DFT results

Calculations on tetragonal SrNbO2Te in P4/mmm with MACE-MPA-0 (machine-learned potential) yield a C44 of 11.02 GPa and a polycrystalline Poisson's ratio ν (Hill average) of 0.318.

With rigid-ion Morse (force field), we obtain for rutile GeO2 ((001)-plane biaxial strain: +0.5%) a strain energy of 0.722 meV atom⁻¹ and an avg. in-plane stress (+ = tension) of 2.430 GPa.

With r2SCAN meta-GGA, we obtain for InAl2As2P in P3m1 a Debye temperature from elastic wave velocities of 363.8 K.

Calculations on monoclinic Cr2F5 in C2/c (-2.25% [010] uniaxial strain, lateral dimensions fixed) with GGA-PBE yield a net magnetization of 1.00 Bohr magnetons per atom.

With GGA-PBEsol, we obtain for monoclinic ordered Na0.75Li0.25AlO2 in C2 a me* of 0.44 m_0.

With GGA-PBE, we obtain for hexagonal SnC in P63mc a crystallographic density Dx of 6.602 g/cm^3, a mean nearest-neighbor separation of 2.201 Å, a lattice constant a of 3.595 Å, a lattice constant c of 17.63 Å and a ⟨d⟩ from the Sn site to its 4 NNs of 2.202 Å.

Calculations on InAlN2 in Cm (+3% uniaxial strain along [100]) with RPBE yield a strain energy of 7.257 meV atom⁻¹ and a uniaxial stress (tension positive) of 5.873 GPa.

In the lab, Li3Sb (P63/mmc) at ambient pressure shows a volume of 19.88 Å³/atom (diffraction). With MACE-MPA-0 (machine-learned potential), we obtain for α-Li3Sb (P = 4.5 GPa) a volume of 17.4 Å3/atom.

Calculations on hexagonal Cs6K3MnSb4 in P63/mmc with GGA-PBE yield a net magnetization of 0.29 Bohr magnetons per atom.

Calculations on cubic Mn3Ge in Pm-3m with MS2 yield a volume of 12.1 Å3/atom.

With GGA-PBE, we obtain for monoclinic CuCr2S4 in P2/m a shortest interatomic distance involving Cu of 2.408 Å.

With r2SCAN+D3(BJ), we obtain for a 2D sheet of ZnCl2 (in-plane εxx = εyy = -1%) a strain energy of 2.536 meV atom⁻¹ and a mean in-plane stress (σxx + σyy)/2 (negative in compression) of -0.683 N/m.

With GGA-PBEsol, we obtain for HfTiN2 in P4/mmm (+1.5% biaxial strain in the (001) plane) a lattice constant a of 3.142 Å, a lattice constant c of 4.332 Å, a crystallographic density Dx of 9.875 g/cm^3, a mean nearest-neighbor separation of 2.166 Å, a minimum first-shell coordination distance d_min of Ti of 2.166 Å and a maximum first-shell bond length around titanium of 2.222 Å.

Calculations on rhombohedral PdCo3GeSi3 in R3 with GGA-PBE yield a volume of 12.1 Å3/atom.

Measurements on Cr2Se3 (R-3) find an ordered moment of 2.6 μB (for Cr, 6.5 K, quoted from the magnetic structure study of Adachi et al.). Calculations on rhombohedral Cr2Se3 with optB86b-vdW yield a largest local magnetic moment (spin contribution) of 3.042 μ_B.

Calculations on Hf2Zr2C3N in R-3m (+2.4% biaxial strain in the (0001) plane) with GGA-PBEsol yield a lattice constant a of 3.343 Å, a lattice constant c of 31.48 Å, a crystallographic density Dx of 9.639 g/cm^3, a mean nearest-neighbor separation of 2.316 Å, a minimum first-shell coordination distance d_min of C of 2.304 Å and a maximum first-shell bond length around carbon of 2.357 Å.

Calculations on tetragonal ordered Hf0.25Zr0.75O2 in P-4m2 (uniaxial strain ∥ [110]: +2.4%) with r2SCAN meta-GGA yield a volume of 11.4 Å3/atom.

With GGA-PBEsol, we obtain for tetragonal Ca2FeNbO6 in P4/mmm an electronic density of states near the Fermi level (within about 0.2 eV) of 0.291 states/eV per atom, a spin polarisation near the Fermi level of -43.15 % and a largest local magnetic moment (spin contribution) of 2.770 μ_B.

Calculations on a 2D sheet of IrBr3 with PET-OMat-S (machine-learned potential) (remark: without LO-TO splitting) yield a maximum zone-center phonon frequency (no LO-TO splitting) of 216 cm^-1.

Calculations on CdCl2-type NiCl2 ((0001)-plane biaxial strain: +2%) with LDA (VWN) yield a net magnetization of 0.67 Bohr magnetons per atom.

With LAK, we obtain for cubic Co2RuSi in Fm-3m (remark: doubtful) a volume of 12.5 Å3/atom.

With GGA-PBE, we obtain for B2 TiZn in Pm-3m a theoretical bandgap energy of 0.00 eV.

Calculations on trigonal BaSr2Ti3O9 in P-3m1 ((0001)-plane biaxial strain: +0.75%) with r2SCAN meta-GGA yield a theoretical minimum direct band gap of 2.392 eV.

Calculations on orthorhombic ordered RuBr1.5I1.5 in Amm2 ((100)-plane biaxial strain: +1.2%) with PBE+D3(BJ) yield a volume of 29.2 Å3/atom.

Calculations on Ni2AuSn in Cmcm (+2.4% biaxial strain in the (001) plane) with GGA-PBEsol yield a maximum first-shell bond length around nickel of 2.847 Å and an out-of-plane strain normal to (001) of -2.386 %.

Calculations on rhombohedral ordered LiCa2Zn0.5Cd0.5 in R-3m ((0001)-plane biaxial strain: +3%) with PET-MAD-S 1.6 (machine-learned potential) yield a strain energy of 8.773 meV atom⁻¹ and an avg. in-plane stress (+ = tension) of 1.605 GPa.

With PET-MAD-S 1.6 (machine-learned potential), we obtain for orthorhombic Ag3CuIn8 in C222 ((001)-plane biaxial strain: -4.5%) a strain energy of 26.50 meV atom⁻¹ and an avg. in-plane stress (+ = tension) of -4.518 GPa.

Calculations on AuLi7O4 in R-3m (at 16 GPa) with GGA-PBE yield a me* of 1.03 m_0.

With GGA-PBE, we obtain for Mn2NBr in R-3m (remark: not the ground state) a crystallographic density Dx of 6.210 g/cm^3, a mean nearest-neighbor separation of 2.253 Å, a lattice constant a of 3.278 Å, a lattice constant c of 17.57 Å and a ⟨d⟩ from the Br site to its 6 NNs of 2.844 Å.

Calculations on monoclinic ordered Hg0.5Zn0.5S0.75Se0.25 in Pm with Stillinger-Weber (force field) yield a volume of 23.1 Å3/atom.

With PET-OMAD-S (machine-learned potential), we obtain for orthorhombic MoCrO6 in Amm2 ((001)-plane biaxial strain: +1.2%) a volume of 13.9 Å3/atom.

With MS2, we obtain for tetragonal ordered In0.5Ga0.5P in P-4m2 (lattice fixed to that of InAlP2) a hole eff. mass (directional harmonic avg.) of 0.218 m_0.